According to r²SCAN, H in an interstitial position (H_i) in DyPdBi (space group F-43m, #216) (remark: 4f moments left out) has an E_b of one added H atom of -0.96 eV, a volume change on inserting one H atom of 1.3 Å³ and a total magnetic moment of the cell with one extra H atom relative to the pristine cell of 0.00 μB.
According to G0W0 with spin-orbit coupling, tetragonal Sr2ZnMoO6 has a calculated electronic band gap of 3.97 eV. As measured, Sr2ZnMoO6 (I4/m) has a band gap of 2.7 eV (powder, diffuse reflectance).
At the HSE06 level, ScAsTe (space group Pnma, #62) shows a calculated minimum vertical gap between the valence and conduction bands of 0.60 eV.
According to r²SCAN, the (001) La17LuSc6O36 surface (space group P1, #1) (remark: may be polar) has a surface energy σ of 1.22 J m⁻².
According to r²SCANh, AgCd2AlO4 (space group I-42m, #121) has a volume per atom of 14.2 Å³ per atom.
According to r²SCAN+U, K2Mn3F8 (space group Cmmm, #65) has a ΔE_f of -3.00 eV per atom.
At the r²SCAN+rVV10 level, Ba3Au2 (space group R-3) shows a volume per atom of 36.9 Å³ per atom.
At the r²SCAN level, Au5Cd8 (space group I-43m, #217) shows a D_calc of 12.51 g/cc, an energy relative to competing phases of 48 meV per atom, a cohesive energy of 2.14 eV per atom and a N(E_F) of 0.14 per eV per atom.
At the r²SCAN level, the (201) TaNb3C4 surface (space group Cmmm, #65) (remark: on (201), O next to Ta, H to C) shows a r2SCAN final-state (FS) energy of H2O split into neighbouring adsorbates of -0.59 eV.
According to r²SCAN, Gd24InGa7O48 (space group Cm, #8) has a D_calc of 7.66 g/cc, an energy relative to competing phases of 8 meV per atom and a cohesive energy of 6.52 eV per atom.
At the r²SCAN+rVV10 level, P4O3S6 (space group P21/m, #11) shows a volume per atom of 21.0 Å³ per atom.
According to r²SCAN, Nb6GeSb (space group Pm-3, #200) has a ΔE_f of -0.33 eV per atom.
According to r²SCAN, OsNb8Mo3O32 (space group P1, #1) has an elastic shear modulus of 55 GPa and a Young's modulus of elasticity of 146 GPa.
According to r²SCAN+rVV10, the (210) surface of Nb3Te (space group Pm-3n) has a surface energy σ of 2.19 J m⁻².
According to HSE06+D3, Ga3(BN4O12)(NO2)4(NO3)12 (space group I-4, #82) has a calculated band gap in the presence of spin-orbit coupling of 3.85 eV, a D_calc of 2.22 g/cc and an energy relative to competing phases of 0 meV per atom.
At the RPBE level, the (001) Hf4NbN4 surface (space group I4/m, #87) shows a RPBE adsorption energy of N of -2.79 eV.
At the r²SCAN level, Nd2Fe4Co13 (space group R3m, #160) shows a D_calc of 8.45 g/cc, an energy relative to competing phases of 68 meV per atom and a N(E_F) of 0.84 per eV per atom.
At the r²SCAN+rVV10 level, La4Zn3Bi8 (space group I-42m, #121) shows a volume per atom of 29.3 Å³ per atom.
At the r²SCAN level, Cs4K2CuSi2O8 (space group P42/mnm) shows an elongation of the Wulff shape of 1, a flatness of the Wulff construction of 1.026, a Wulff area ratio A_{hkl}/A_total for the dominant form of 53 %, a weighted surface energy of the Wulff shape of 0.35 J m⁻², a 5 nm particle formation energy of -2.107 eV per atom and an equilibrium morphology sphericity of 0.89.
According to r²SCAN, against HSE06's band edges, a Ni substitutional on In (Ni_In) in InAlN2 (space group Pmc21, #26) has a donor depth below E_c of 1.98 eV, an energy of the defect's acceptor level (E_VBM = 0) of 1.96 eV and a depth of the deepest CTL from the closest band edge of 0.54 eV.
At the r²SCAN level, K6Pb2O5 (space group P-1) shows a D_calc of 4.10 g/cc, an energy relative to competing phases of -10 meV per atom and a cohesive energy of 3.30 eV per atom.
At the r²SCAN+rVV10 level, hexagonal ZnIn2S4 (space group P-3m1) shows a calculated electronic band gap of 0.51 eV. As measured, ZnIn2S4 (phase not stated) has a band gap of 2.6 eV (single crystal, photoelectric measurements).
According to r²SCAN, CaPd4As2 (space group P42/mnm, #136) has a net magnetic moment μ of 0.00 Bohr magnetons per atom.
At the r²SCAN level, Ca2CuZn2P3 (space group P63/mmc, #194) shows a volume per atom of 18.7 Å³ per atom. Experiment gives Ca2CuZn2P3 (P63/mmc) a volume of 19.04 Å³/atom (diffraction).
According to r²SCAN, Mn3FeCo4 (space group P4/mmm, #123) has a surface energy γ of the lowest-energy face in its most stable termination of 1.57 J m⁻² and a work function of the most stable termination of the lowest-energy surface of 3.82 eV.
According to r²SCAN, Ba2BiSbO6 (space group R-3) (remark: without LO-TO splitting) has a highest phonon wavenumber at q = 0 (without LO–TO splitting) of 685 cm^-1.
At the r²SCAN level, the (010) CaMg2Pt surface (space group Cmcm, #63) shows a surface energy σ of 0.66 J m⁻².
At the band alignment in G0W0 (on r²SCAN's bands) level, the (111) Pr3Si6N11 surface (space group P4bm, #100) (remark: from the mean of two faces 1.3 eV apart; 4f levels left out) shows an IP (G0W0, most stable surface) of 6.12 eV and an EA (G0W0) of 1.43 eV.
According to r²SCAN, UHf2N4 (space group Cmcm, #63) has a volume per atom of 12.6 Å³ per atom.
At the HSEsol level, CaNbO4 (space group P-1, #2) shows a calculated electronic band gap of 4.78 eV.
At the r²SCAN level, hexagonal dysprosium manganite (space group P63cm, #185) shows an elastic shear modulus of 78 GPa and a Young's modulus of elasticity of 203 GPa.
At the r²SCAN+U level, Na3BiNi2O6 (space group C2/m) shows a calculated minimum vertical gap between the valence and conduction bands of 1.81 eV.